Calculated properties

Crystal; Space group; Case; Theory; Remark; Calculated bandgap energy [eV]; observed
V₂FeC₂; Cmc2₁; -; LDA; -; 0.0; -
Mg₂NiCu; Fm3̄m; -; HSE06; -; 0.0; -
Ta₂Se₃; P2₁/m; -; r2SCAN+SOC; -; 0.0; -
HfTaGe; P4/nmm; -; OFR2; -; 0.0; -
Ti₂Cr; I4/mmm; (001)-plane biaxial strain: +1.5%; HSE06; -; 0.0; -
Ti₄Mg₃; I4/mmm; -; WC; -; 0.0; -
ZrMo₂S₈; C2/m; -; HSE06; -; 0.0; -
CsZnAlP₂; C2/m; -; HSE06; -; 2.1; -
Ni₃Co₇; C2/m; at the lattice parameters of Ni₃Cu₇; r²SCAN; -; 0.0; -
Cu2CdSiS2Se2; Fmm2; -; HSE06; -; 1.9; -
NiO2F; C2221; -; HSE03+SOC; -; 0.0; -
Ga₅B₃N₇Sb; P3m1; -; HSE06; -; 0.0; -
Ta₂V₂CrRh; Cm; -; PBEsol; -; 0.0; -
Ga₉In₃N₂; P3̄m1; -; HISS; -; 0.0; -
Hg₂GeTe₄; I4̄; (100)-plane biaxial strain: -3%, cell clamped out of plane; PBEsol; -; 0.0; unstrained Hg2GeTe4 (I-4): band gap = 0.4 eV (polycrystal, Goldsmid-Sharp estimate from the measured Seebeck maximum)
Ga₂TaNbO₈; Cmmm; pressure: 6 GPa; HSE06; -; 3.3; -
HfCoNiSi₃; R3m; (0001)-plane biaxial strain: +1.5%, cell clamped out of plane; LDA; -; 0.0; -
Ni₄Mo₃WS₁₆; C2; -; HSE12; -; 0.0; -
HfGe₃O₈; P2; -; HSE06; -; 4.7; -
Ti₆Tl₂O; Fm3̄m; -; PBEsol0; doubtful; 0.9; -
A15 Nb; -; -; HSE12s; -; 0.0; Nb (phase not stated): band gap = 0 eV (a metal, no gap)
C₇H₃IN₄; P2₁; pressure: 1.5 GPa; HSE06+D3(BJ); -; 3.3; -
SnGeSe₂; C2/m; uniaxial strain ∥ [0001]: +2%; optB88-vdW; -; 0.0; -
MgLa₂; I4/mmm; pressure: 3 GPa; r²SCAN; -; 0.0; -